Computed values

Q: What does PET-MAD-S 1.6 (machine-learned potential) give for Si (Ia-3, #206)?
A: The mean atomic volume is 18.4 Å^3/atom.
In the lab, it shows a volume of 18.26 Å³/atom (diffraction).

Task: estimate the HSE06 result for ordered Cd0.5Hg0.5S (P3m1, #156).
Answer: calculated electronic band gap 1.13 eV

Task: estimate the PET-OMat-S (machine-learned potential) result for VGeSi (F222) (+1.6% biaxial strain in the (010) plane).
Answer: elastic strain energy 8.242 meV atom⁻¹ and direction-averaged in-plane stress σip (positive for tension) 5.817 GPa

Task: estimate the PBE result for a sheet of SbCl3 (remark: doubtful).
Answer: hole effective mass (harmonic mean over directions) 3.700 m₀